Calculated properties

Crystal	Symmetry	Case	Method	Remark	Result	experiment
CaLaTa2O6	Fm-3m	-	MACE-MPA-0 (machine-learned potential)	without LO-TO splitting	top optical phonon 677 cm⁻¹	-
HfTe2	P-3m1	-	PBE	doubtful	mean Fermi velocity 5.100 10⁵ m/s	-
BiSbSTe2	Pm	-	r2SCAN	doubtful: it includes the strain energy of another functional's geometry	energy of formation -0.20 eV per atom	-
CaMg2Bi2	P-3m1	-4.5% uniaxial strain along [11-20]	SevenNet-0 (machine-learned potential)	-	energy relative to the unstrained cell 5.226 meV/atom; uniaxial stress, positive in tension -1.246 GPa	-
WMo3Te8	Pm	-	PBE+D3(BJ)	-	volume 24.2 Å³ per atom	-
silicon carbide	P3m1	-	PBEsol	-	volume 10.3 Å³ per atom	SiC (R3m): volume = 10.35 Å³/atom (diffraction)
MnZn3SeTe3	Amm2	-	TASK	-	largest spin moment on one atom 4.444 μB	-
Ni2CuAl5	Pm	-	rSCAN	-	density of states within about 0.2 eV of the Fermi level 0.340 states/eV per atom	-
Al2Cu	I4/mmm	+2% uniaxial strain along [100]	PBEsol	-	lattice constant c 11.17 Å; density 4.514 g/cm³; mean distance to the nearest neighbour 2.609 Å; shortest distance from Al to its first shell of neighbours 2.609 Å; longest distance from Al to its first shell of neighbours 2.920 Å; mean transverse strain -0.531 %	unstrained Al2Cu (θ', I4/mmm): a = 4.04, c = 5.8 Å; unstrained Al2Cu (C16, I4/mcm): density = 4.357 g/cm³
platinum diselenide	-	2D sheet	PBE	-	mean in-plane Young's modulus of the sheet 66.84 N/m	-
Zr3Ag3Hg2	Pmm2	-	PET-MAD-S 1.6 (machine-learned potential)	-	energy of formation -0.01 eV per atom	-
Si4Ge3Sn	Pm	+2% biaxial strain in the (001) plane	PBEsol	-	energy relative to the unstrained cell 8.955 meV/atom; mean in-plane stress, positive in tension 3.187 GPa	-
Pt2SSe3	P2/m	-	r2SCAN+D3(BJ)	-	volume 20.6 Å³ per atom	-
Sn5Si3	P-43m	-	r2SCAN	-	energy of formation 0.14 eV per atom	-
GeSiO4	Cmmm	on the lattice of SnSiO4	SCAN	-	calculated band gap 1.79 eV	-
MnFeCoNi	Pmm2	-1.6% biaxial strain in the (001) plane	PBEsol	-	lattice constant a 2.398 Å; lattice constant b 3.419 Å; lattice constant c 4.936 Å; density 9.374 g/cm³; mean distance to the nearest neighbour 2.392 Å; shortest distance from Co to its first shell of neighbours 2.385 Å	-
B2 MgLi	Pm-3m	-	PBEsol	-	bulk modulus 26 GPa	-
Mn3Fe3Sn2	P-6m2	+1% biaxial strain in the (0001) plane	PBEsol	-	net moment 1.39 μB per atom	-
Li2TaNbO6	R-3	-	PBE	-	elastic Debye temperature 609.5 K	-
SnSiGe2	R3m	+0.8% biaxial strain in the (0001) plane	LDA	-	volume 24.5 Å³ per atom	-
Cu3Au-type ZnPt3	-	-	WC	-	calculated band gap 0.00 eV	-
Sn2ZnO3	Cmm2	at 9 GPa	PBE+D3	-	calculated band gap 0.00 eV	-
AuAlS2	P4/mmm	+1% biaxial strain in the (010) plane	r2SCAN+rVV10	-	density of states within about 0.4 eV of the Fermi level 0.308 states/eV per atom	-
α-aluminum phosphate	-	-	PET-MAD-S 1.6+D3(BJ) (machine-learned potential)	-	volume 12.6 Å³ per atom	volume = 12.89 Å³/atom (diffraction)